trigonal platinum titanium niobium sulfide PtTiNb2S8 (P3m1) by r2SCAN+D3(BJ)-ATM → volume 19.5 Å3/atom
hexagonal MnPtGa by PET-OMat-S (machine-learned potential) → volume 15.1 Å3/atom; vs lab value: volume = 15.08 Å³/atom (diffraction)
Sr2AlNbO6 (Fm-3m), -0.8% uniaxial strain along [110] by PET-OMat-S (machine-learned potential) → volume 12.2 Å3/atom
HgSO4 (Pmn21) by GGA-PBEsol → volume 12.8 Å3/atom; vs lab value: volume = 12.65 Å³/atom (diffraction)
tetragonal Mn-Ru-Sn compound MnRuSn4 (I422) by r²SCAN → volume 20.0 Å3/atom
GePTe3 (R-3), -3% biaxial strain in the (0001) plane by PET-OMAD-S+D3(BJ) (machine-learned potential) → volume 24.6 Å3/atom
tetragonal Rb2TeO4 (I4/mmm) by GGA-PBEsol → volume 16.2 Å3/atom
hexagonal Zr-Ir-Ga compound Zr3IrGa5 (P-62m) by r²SCAN → volume 17.3 Å3/atom